Simulation summary

rhombohedral ordered In0.5Ga0.5Se (R3m, #160) by HSE06@PBE (remark: doubtful: the step to a band edge, which was taken from another method's bands, may not hold here) => computed smallest direct gap 0.742 eV
Ca2ZrPbO6 (P4/mmm) by DFT (PBEsol) => density 5.538 g/cm³, mean distance to the nearest neighbour 2.227 Å, lattice constant a 4.152 Å, lattice constant c 8.253 Å, mean distance from the Zr site to its 6 nearest neighbours 2.059 Å
rhombohedral Fe23 Gd3 Y3 (R3m, #160) by PBE+U => energy of formation 0.0 eV per atom
orthorhombic Al9 Mo1 Ta1 Ti1 (Fmm2, #42) by DFT (PBE) => density 5.032 g/cm³, mean distance to the nearest neighbour 2.694 Å, lattice constant a 5.418 Å, lattice constant b 8.510 Å, lattice constant c 16.25 Å, mean distance from the Mo site to its 12 nearest neighbours 2.810 Å
AlN (F-43m), +2.25% biaxial strain in the (111) plane by DFT (PBE) => computed band gap 3.1 eV [experiment: unstrained AlN (zinc blende, F-43m): band gap = 5.34 eV (indirect)]
orthorhombic Ag2 Ca1 Te4 Zr1 (Cmm2, #35) by SevenNet-l3i5 (machine-learned potential) => energy of formation -0.7 eV per atom
tetragonal Cd3 Se2 Sn1 Te2 (P4mm, #99) by DFT (LDA) (remark: doubtful: it includes the strain energy of another functional's geometry) => energy of formation -0.3 eV per atom
bcc Ga (Im-3m, #229) by DFT (PBE) => density 6.034 g/cm³, mean distance to the nearest neighbour 2.921 Å, lattice constant a 3.373 Å, shortest distance from Ga to another atom 2.921 Å [experiment: Ga (orthorhombic, Cmce): density = 5.93 g/cm³ (298 K)]
orthorhombic ordered Hf0.25Zr0.25Ti0.5O2 (C222, #21), biaxial ε∥ = +0.75%, (001) plane by DFT (PBEsol) => lattice constant a 5.532 Å, lattice constant b 10.16 Å, lattice constant c 5.442 Å, density 5.357 g/cm³, mean distance to the nearest neighbour 1.983 Å, shortest distance from Ti to its first shell of neighbours 1.974 Å
monoclinic Sb1 Se2 Te2 Ti1 (Pm, #6) by optB88-vdW (remark: doubtful: it relaxed to a cell whose proportions differ from the given one's by over 8%) => energy of formation -0.5 eV per atom
spinel MgRh2O4, biaxial ε∥ = +2%, (111) plane by MACE-MPA-0 (machine-learned potential) => volume 12 Å³ per atom [experiment: unstrained MgRh2O4 (Fd-3m): volume = 11.08 Å³/atom (diffraction)]
monoclinic ordered HgSe0.2Te0.8 (Cm, #8), ε_biax = +1% in the (001) plane, all other strains zero by RPBE => energy relative to the unstrained cell 1.762 meV/atom, mean in-plane stress, positive in tension 0.759 GPa
Cs2Ni3TiF12 (R-3m) by PBE+U => computed gap between filled and empty bands at the mesh's k-points, which can be wider than the band gap (0 if under 0.1 eV) 2.39 eV
tetragonal Cd1 Mo1 O6 Te1 (P-421m, #113), biaxial ε∥ = +1.2%, (001) plane by rev-vdW-DF2 => volume 14 Å³ per atom [experiment: unstrained Cd1 Mo1 O6 Te1 (P-421m): volume = 14.07 Å³/atom (293 K, diffraction)]
orthorhombic Ga2 In1 N3 (Imm2, #44) by MACE-MPA-0+D3(BJ) (machine-learned potential) => lowest optical phonon at the zone centre (negative if imaginary) 116.6 cm⁻¹
monoclinic In1 N4 Sc2 Y1 (P2/m, #10) by DFT (PBEsol) => elastic Debye temperature 658.4 K
orthorhombic Ag1 Cu5 Sn2 (Amm2, #38) by RPBE => density of states within about 0.2 eV of the Fermi level 0.269 states/eV per atom
SnPtTe4 (P2/m), -1% uniaxial strain along [010] by rev-vdW-DF2 => density of states within about 0.2 eV of the Fermi level 0.362 states/eV per atom
orthorhombic ordered SnS1.5Se0.5 (Ima2, #46), biaxial ε∥ = +0.5%, (001) plane by HSE06@PBE => computed band gap 1.5 eV
orthorhombic As1 B2 In2 P3 (Pmm2, #25) by PET-MAD-S 1.6 (machine-learned potential) => lowest optical phonon at the zone centre (negative if imaginary) 68.50 cm⁻¹
A-Gd2O3 by LDA (VWN) => largest spin moment on one atom 6.874 μB
trigonal Al2 O6 Pb1 Sn1 (P-3m1, #164) by PBE+D3(BJ) => density 6.462 g/cm³, mean distance to the nearest neighbour 1.945 Å, lattice constant a 3.425 Å, lattice constant c 12.03 Å, mean distance from the Sn site to its 6 nearest neighbours 2.144 Å
Mo3P (I-42m) by DFT (LDA) => density of states within about 0.4 eV of the Fermi level 0.712 states/eV per atom
MoS2, sheet by DFT (LDA) => hole mass (harmonic mean over directions) 0.569 m_e, mean in-plane Young's modulus of the sheet 138.2 N/m